Simulation summary

Hf$_{2}$Zr$_{2}$CN$_{3}$ (P3m1), +3% (0001) biaxial strain | DFT (r2SCAN) | out-of-plane strain ε$_{⊥}$ for the (0001) orientation: -0.972 %
FeCo3Si2 (Cm), Cm order with 38% unlike pairs | PET-OMat-S (machine-learned potential) (remark: doubtful) | relative energy vs. the C2/m ordering with 47% heteroatomic pairs: 21.05 meV/atom
NbPt$_{2}$SSe$_{5}$ (P3m1), under 3 GPa | DFT (LDA) | density of states within about 0.2 eV of the Fermi energy: 0.369 states/eV per atom
MgLa$_{2}$SiSe$_{6}$ (R-3) | DFT (r2SCAN) | ΔE$_{f}$: -1.45 eV/atom
Ni$_{3}$In$_{2}$Sn$_{3}$ (R-3m) | WC | density of states within about 0.2 eV of the Fermi energy: 0.562 states/eV per atom
hexagonal GaTe (P63/mmc), at 8 GPa | DFT (LDA) | density of states within about 0.2 eV of the Fermi energy: 0.040 states/eV per atom
CsLaIn2Cl6 (R3) | hybrid DFT (HSE06) | electron band mass: 1.16 mₑ
AuAgO$_{2}$ (R-3m) | RPA@r2SCAN | ΔE$_{f}$: 0.21 eV/atom
Ti3MoAlCo (Amm2) | MS-PBEl | net magnetization: 0.11 μ_B/atom
RbAuF$_{6}$ (R-3), -0.5% (0001) biaxial strain | hybrid DFT (HSE06) (remark: doubtful: two programs disagree under PBEsol) | average distance from each atom to its closest neighbor: 2.043 Å
Co4Ag3Al (Cm) | DFT (PBEsol) | mean Ag-site bond distance (CN = 12): 2.775 Å
MoMnIrGe (F-43m), uniaxial strain ε = -2% along [001] | DFT (r2SCAN) (remark: doubtful) | volume: 14.0 Å³ per atom
MnBi2AlO6 (R3) | DFT (r2SCAN) | ΔE$_{f}$: -1.92 eV/atom
SrAuCuGe$_{2}$ (I-4m2) | OFR2 | density of states within about 0.2 eV of the Fermi energy: 0.319 states/eV per atom
MoSbF6 (R-3) | DFT (LDA) | highest spin moment of any atom: 2.350 μ_B
La$_{6}$Sn$_{3}$O$_{2}$ (I4/mmm) | MACE-MPA-0 (machine-learned potential) | ΔE$_{f}$: -1.59 eV/atom
B20 CrSi, uniaxial strain ε = -3% along [110] | MACE-MPA-0 (machine-learned potential) | volume: 12.4 Å³ per atom; vs experiment: unstrained CrSi (P213): volume 12.33 Å³/atom (diffraction)
ordered Ga$_{0.2}$Al$_{0.8}$N (Imm2) | DFT (LDA) (remark: doubtful) | electron band mass: 0.37 mₑ
AuLi2 (Immm) | PET-OMat-S (machine-learned potential) | ΔE$_{f}$: -0.48 eV/atom
Hf$_{2}$ZrS$_{4}$Te$_{2}$ (P-3m1) | r2SCAN+rVV10 | ΔE$_{f}$: -1.56 eV/atom
InAu2Sb (P4/mmm), +1% uniaxial strain along [100] | DFT (LDA) | calculated energy gap: 0.00 eV
Ba2IrCuAl4 (Amm2) | PET-OMat-S (machine-learned potential) | shear modulus (VRH average): 26.46 GPa | VRH Young's modulus: 67.55 GPa | polycrystalline Poisson's ratio ν (Hill average): 0.276 | polycrystalline P-wave velocity: 3.946 km s⁻¹ | transverse wave speed c$_{T}$ in a polycrystalline solid: 2.194 km s⁻¹ | Θ$_{D}$ (elastic): 251.8 K
LuSi$_{2}$ (I4$_{1}$/amd) | optB88-vdW | density of states within about 0.2 eV of the Fermi energy: 0.335 states/eV per atom
ordered Hg$_{0.5}$Zn$_{0.5}$Se$_{0.125}$S$_{0.125}$Te$_{0.75}$ (P1), +3.6% (001) biaxial strain | DFT (PBEsol) | calculated energy gap: 0.00 eV
Ga7AlN8 (Cm), at 2 GPa | DFT (r2SCAN) | distance from Al to its farthest first-shell neighbor: 1.901 Å | relative change in volume ΔV/V$_{0}$: -0.983 %
Ag$_{2}$GeS$_{3}$ (Cmc2$_{1}$), uniaxial strain ε = -1.2% along [010] | LC-ωPBE | calculated min. direct gap: 6.939 eV; vs experiment: unstrained Ag2GeS3 (Cmc21): smallest direct gap 2.13 eV (powder, UV-vis diffuse reflectance)
Si$_{7}$C$_{5}$Ge$_{2}$ (R3m) | r2SCAN+rVV10 | unit-cell edge length a: 3.026 Å | unit-cell edge length c: 70.11 Å | crystal density: 3.601 g/cm^3 | average distance from each atom to its closest neighbor: 1.957 Å | shortest center-to-vertex distance in the C coordination polyhedron: 1.856 Å | distance from C to its farthest first-shell neighbor: 1.904 Å
Nb$_{5}$Pb (Cmmm), -0.5% (010) biaxial strain | hybrid DFT (HSE06) | calculated energy gap: 0.00 eV
Fe3Pt4Ga (Pmmm) | DFT (LDA) | density of states within about 0.2 eV of the Fermi energy: 0.682 states/eV per atom | spin polarization ratio near the Fermi energy: -39.62 % | highest spin moment of any atom: 2.845 μ_B | MAE (positive for easy axis): -0.563 meV/atom | K$_{MCA}$ (> 0 for an easy axis): -6.767 MJ/m³ | m$_{L}$ (most magnetic element): 0.066 μ_B
InBAl$_{2}$N$_{4}$ (P3m1) | RPA@r2SCAN (remark: doubtful: it includes the strain energy of another functional's geometry) | ΔE$_{f}$: -0.71 eV/atom
In5N2PAs2 (R3m) | DFT (r2SCAN) | ΔE$_{f}$: -0.07 eV/atom
ordered Sc$_{0.625}$Ga$_{0.375}$N (Cmm2) | DFT (LDA) (remark: doubtful: it includes the strain energy of another functional's geometry) | ΔE$_{f}$: -1.53 eV/atom